DFT results

r2SCAN predicts that Lu2HfN3 (#164) has a V/N of 12.6 Å³/atom.
r2SCAN gives RbLaIn2I6 (#146) a V/N of 50.2 Å³/atom.
optB88-vdW gives WMo2Se2Te4 (#156) ((0001) in-plane biaxial strain of -1%) a V/N of 25.4 Å³/atom.
PBEsol gives Pb8SSe3Te4 (R-3m) a V/N of 30.4 Å³/atom.
PET-MAD-S 1.6 (machine-learned potential) gives KBe2BO3F2 (#155) a V/N of 11.6 Å³/atom. When it is measured, the volume is 11.78 Å³/atom (diffraction).
r2SCAN+D3(BJ) gives RbK2P (#225) a V/N of 30.5 Å³/atom.
PET-OMAD-S (machine-learned potential) gives monoclinic LaNbO4 a V/N of 14.0 Å³/atom. As measured, it has a volume of 13.95 Å³/atom (diffraction).
HSE06 gives K2Li2SeTe (#99) (-2.4% [110] uniaxial strain) a V/N of 26.8 Å³/atom.
PET-OMAD-S (machine-learned potential) predicts that Ba2SrAs2 (#164) ((0001) in-plane biaxial strain of -0.75%) has a V/N of 34.8 Å³/atom.
PBEsol predicts that Mg2Pb2SnS5 (#160) (+2.4% [0001] uniaxial strain) has a V/N of 22.2 Å³/atom.
PBEsol gives Ga2InAsSb2 (#44) a V/N of 28.4 Å³/atom.
HSEsol gives Ag2LiAsSe4 (#82) a V/N of 24.4 Å³/atom.